When PdHf₂ in I4/mmm is calculated with PBEsol (remark: doubtful: the cell isn't fully relaxed), the density of states within about 0.2 eV of the Fermi level is 1.617 states/eV per atom and the mean Fermi velocity is 2.505 10⁵ m/s. When Al₂Co₃Ir₃ in P-6m2 is calculated with vdW-DF2, the density of states within about 0.2 eV of the Fermi level is 1.554 states/eV per atom, the spin polarisation near the Fermi level is -44.04 % and the largest spin moment on one atom is 1.542 μB. When W₂Nb₂CN in P4mm is calculated with r2SCAN+rVV10, the volume is 13 Å³ per atom. When ZrPtS2Se2 in P2/m is calculated with GW (G0W0 from PBE), the theoretical band gap is 1.0 eV. When CoPtAl2 in P4/mmm is calculated with PBEsol (remark: without LO-TO splitting), the top optical phonon is 416 cm⁻¹. When CuSb₄ in Ccce is calculated with LDA (remark: doubtful), the density of states within about 0.2 eV of the Fermi level is 0.417 states/eV per atom. When TiRuO₄ in Cmmm is calculated with PET-OMat-S (machine-learned potential), the volume is 11 Å³ per atom. We ran LDA on PbCdSe2 in Cm (remark: doubtful) and found that its theoretical band gap is 0.0 eV. We ran LDA on Zn₄S₂SeTe in P3m1 (P3m1 ordering, 10% unlike pairs) (remark: doubtful: it includes the strain energy of another functional's geometry) and found that its energy relative to the P3m1 order with 20% unlike pairs is 0.100 meV/atom. We ran PBEsol on Hg₂STe in P-4m2 (lattice parameters set to Cd₂STe values) (remark: doubtful) and found that its elastic constant C44 is 3.20 GPa, its Poisson's ratio (Hill average) is 0.446, its longitudinal speed of sound in a polycrystal is 2.872 km/s, its transverse speed of sound in a polycrystal is 0.899 km/s and its elastic Debye temperature is 99.25 K. We ran PBEsol on Cr₃TiO₆ in R3 and found that its density is 5.231 g/cm³, its mean distance to the nearest neighbour is 1.948 Å, its lattice constant a is 4.884 Å, its lattice constant c is 13.82 Å and its mean distance from the Cr site to its 6 nearest neighbours is 1.979 Å. When Al₂Sc₃BN₆ in Cm is calculated with PET-OMAD-S (machine-learned potential), the volume is 12 Å³ per atom. When Co3PdSi4 in R3 is calculated with PBEsol, the lattice constant a is 6.324 Å, the lattice constant c is 7.874 Å, the density is 7.225 g/cm³, the mean distance to the nearest neighbour is 2.331 Å, the shortest distance from Co to its first shell of neighbours is 2.319 Å and the longest distance from Co to its first shell of neighbours is 2.789 Å. We ran r²SCAN on In2GaAs2Sb in P-3m1 (-1.6% biaxial strain in the (0001) plane) (remark: doubtful) and found that its energy relative to the unstrained cell is 4.332 meV/atom. When Sn₁₁Si in Cm is calculated with GFN1-xTB (tight binding), the volume is 33 Å³ per atom. We ran PET-OMat-S (machine-learned potential) on AlInSc₂N₄ in R-3m (ε = +2% along [0001], all other strain components zero) and found that its energy relative to the unstrained cell is 5.577 meV/atom and its uniaxial stress, positive in tension is 7.853 GPa. When spinel cadmium gallate in Fd-3m is calculated with PBE, the Poisson's ratio (Hill average) is 0.343, the longitudinal speed of sound in a polycrystal is 6.015 km/s, the transverse speed of sound in a polycrystal is 2.940 km/s and the elastic Debye temperature is 429.7 K. When silver niobate in Fd-3m is calculated with PBEsol, the theoretical smallest direct gap is 1.392 eV. In the lab, AgNbO3 (Pbcm) shows an optical gap of 2.8 eV (roughly, at an unstated temperature, by optical absorption, on a polycrystal). When LiPb2O6I in Fm-3m (+1.5% biaxial strain in the (111) plane) is calculated with PET-MAD-S 1.6 (machine-learned potential), the volume is 13 Å³ per atom. When bcc molybdenum is calculated with PW91, the density of states within about 0.2 eV of the Fermi level is 0.630 states/eV per atom and the mean Fermi velocity is 7.963 10⁵ m/s. We ran PBEsol on HfTiVN3 in P3m1 (-0.8% biaxial strain in the (10-10) plane) and found that its volume is 10 Å³ per atom. We ran PBEsol on HfTaB2 in P4/mmm and found that its lowest optical phonon at the zone centre (negative if imaginary) is 139.5 cm⁻¹. When Y2Re2AlSb in Amm2 is calculated with SevenNet-l3i5 (machine-learned potential), the shear modulus (Hill average) is 39.84 GPa, the Young's modulus (Hill average) is 108.2 GPa, the Poisson's ratio (Hill average) is 0.358, the longitudinal speed of sound in a polycrystal is 4.452 km/s, the transverse speed of sound in a polycrystal is 2.094 km/s and the elastic Debye temperature is 253.2 K. We ran PET-MAD-S 1.6 (machine-learned potential) on thortveitite-type zinc pyrovanadate (remark: doubtful: it relaxed to a cell whose proportions differ from the given one's by over 8%) and found that its volume is 12 Å³ per atom. Measurements on Zn2V2O7 (C2/m) find a volume of 12.71 Å³/atom (diffraction).